Simulation summary

InBN2 (P-4m2); HSE06; theoretical energy band gap 2.04 eV
WVC2 (R3m); r2SCAN; theoretical energy band gap 0.00 eV
indium phosphide, (111)-plane biaxial strain: -1.5%; GW (G₀W₀@PBEsol); theoretical energy band gap 1.22 eV [lab value: unstrained InP (F-43m): band gap 1.34 eV (298 K)]
YAgSn (P63mc); LDA; theoretical energy band gap 0.00 eV
rock-salt NaF (Fm-3m); GW (G₀W₀@PBE); theoretical energy band gap 10.57 eV [lab value: band gap 11.5 eV]
SrPbW2O8 (I-4); HSE06@PBE; theoretical energy band gap 4.74 eV
zinc selenide, (001)-plane biaxial strain: +0.8%; PBEsol; theoretical energy band gap 1.17 eV [lab value: unstrained ZnSe (cubic, F-43m): band gap 2.8 eV]
antifluorite potassium telluride; revPBE; theoretical energy band gap 2.50 eV